First-principles data

With r2SCAN meta-GGA, we obtain for ordered Cd0.75Zn0.25Te (P-43m, no. 215) a high-frequency dielectric constant ε_∞ (r2SCAN) of 7.61. Calculations on Ga2Rh2Sr (Fddd, no. 70) with r2SCAN meta-GGA yield a G of 33 GPa and a Young's modulus of 89 GPa. With r2SCAN meta-GGA, we obtain for Ba2Rh2Sn (C2/c) a transport spin polarization (negative if minority spins dominate) of 0.00 %, an ω_p,min over all directions of 1.89 eV, a largest principal plasma frequency of 3.26 eV, a ρ_0λ of 28.4 10⁻¹⁶ Ω m², a best-axis ρλ product of 16.9 10⁻¹⁶ Ω m² and a highest ρλ among the transport axes of 49.7 10⁻¹⁶ Ω m². Calculations on Nb2Se9 (P-1, no. 2) with r2SCAN+rVV10 yield a ρ of 5.21 g/cm3, an energy relative to competing phases of -6 meV per atom and a cohesive energy (E_coh) of 4.03 eV per atom. Calculations on BN (Fmm2, no. 42) with HSE06+D3 yield a volume per atom of 8.9 Å³/atom. When BN (F-43m) is measured, the volume is 5.91 Å³/atom (diffraction). With r2SCAN+rVV10, we obtain for BeLuGe (P-6m2, no. 187) a bulk elastic modulus of 102 GPa. Calculations on YSrF5 (C2/c, no. 15) with HSE06 hybrid DFT yield a HSE06 bulk modulus of 77 GPa, a HSE06 shear modulus G of 26 GPa and a HSE06 Young's modulus of 70 GPa. Calculations on ZnMnSn2O6 (R3) with HSE06 hybrid DFT yield a max. atomic moment of 4.21 μ_B, a magnetization of 0.00 T and a FM stabilisation energy against the most favourable competing order of -1 meV per magnetic atom. Calculations on orthorhombic Ni2Si with r2SCAN meta-GGA yield an rms Fermi velocity of 3.97 10⁵ m/s, a plasma frequency ω_p along a of 4.47 eV, a plasma frequency for light polarized along b of 4.50 eV and a plasma frequency ω_p along c of 4.16 eV. With the study of a defect (r2SCAN, against HSE06's band edges, with one trapped carrier's self-interaction removed), we obtain for Na on Bi's site in Ba2Bi2O5 (P21/c) a formation energy of the defect with the Fermi level at mid-gap, under growth conditions that favour it of 1.32 eV. With r2SCAN+rVV10, we obtain for CrTeCl (Pmmn, no. 59) a G of 18 GPa and a Young's modulus of 46 GPa. With DFT (PBEsol), we obtain for Cu5Ge (R32, no. 155) an E_form of -0.03 eV per atom. Calculations on the (10-10) surface of LiSr3TaO6 (R-3c) with r2SCAN meta-GGA yield a specific surface energy of 1.23 J/m². Calculations on AlLiGeSe4 (I-4, no. 82) with perturbation theory for the dielectric response (r2SCAN) yield an optical dielectric constant entering the Fröhlich polaron model of 5.81. With r2SCAN meta-GGA, we obtain for GaFe6 (10-10) (R-3m, no. 166) a specific surface energy of 2.40 J/m². Calculations on Pb16AuZr12Ti3O48 (P1) with r2SCAN meta-GGA yield a theoretical band gap E_g of 1.01 eV. With derived from HSE06, and from the study of doping limits (r2SCAN+rVV10, against HSE06's band edges), we obtain for ordered Hg0.25Cd0.75Se (P-43m, no. 215) a Fermi energy range ΔE_F between the two doping limits of 1.73 eV. Calculations on Ti3RbTe5 (P6/mmm, no. 191) with r2SCAN+rVV10 yield an E_form of -0.92 eV per atom. Calculations on B20 NiSi with r2SCAN meta-GGA yield a r2SCAN-calculated oxygen adsorption energy ΔE_O of -0.45 eV, a r2SCAN-calculated carbon adsorption energy ΔE_C of 3.16 eV and a r2SCAN-calculated ΔΔE_ads(C − O) of 3.61 eV. With RPBE, we obtain for the (001) surface of MgHg4Te5 (I-4m2) (remark: relaxed again to a volume 8% larger than its try's) a RPBE ΔE_ads(*H) of 0.99 eV. With r2SCAN+rVV10, we obtain for MgAg2SiS4 (Pc, no. 7) a G of 16 GPa and a Young's modulus of 44 GPa. With r2SCAN meta-GGA, we obtain for OsWTa2 (Fm-3m, no. 225) a net magnetization of 0.00 μ_B/atom. Calculations on ordered Ge0.125Si0.875 (P-43m, no. 215) with optB86b-vdW yield a ρ of 2.71 g/cm3 and an energy relative to competing phases of 5 meV per atom. With DFT (PBEsol), we obtain for InZn3Ni6 (P2_1/m, no. 11) a net magnetization of 0.00 μ_B/atom. With r2SCAN meta-GGA, we obtain for Y4Pt3Si (Pm) a ρ of 9.02 g/cm3, an energy relative to competing phases of 25 meV per atom, a cohesive energy (E_coh) of 5.99 eV per atom and a N(E_F) of 0.56 per eV per atom. With DFT (PBEsol), we obtain for AlB2-type YSi2 an E_form of -0.62 eV per atom. With r2SCAN meta-GGA, we obtain for Pt3Nb (P2_1/m, no. 11) a theoretical band gap E_g of 0.00 eV. With r2SCAN (on a learned potential's structures, which DFT didn't relax again where its forces were small, with any size correction from that potential's own relaxations), we obtain for olivine-type HoNaGeO4 a lowest energy barrier for long-range migration of interstitial H of 0.376 eV. Calculations on V4SnO12 (C2, no. 5) with r2SCAN+U yield an E_form of -2.20 eV per atom. With r2SCAN meta-GGA, we obtain for Rh2Si (Pnma, no. 62) a bulk elastic modulus of 242 GPa. Calculations on SnHgTl2Se4 (I-42m, no. 121) with HSE06 with spin-orbit coupling where it matters, averaged at 300 K, over all directions yield an average hole effective mass (HSE06) of 0.47 m_e. Calculations on GaAgTeSe (I2_12_12_1, no. 24) with r2SCAN meta-GGA yield a volume per atom of 27.7 Å³/atom.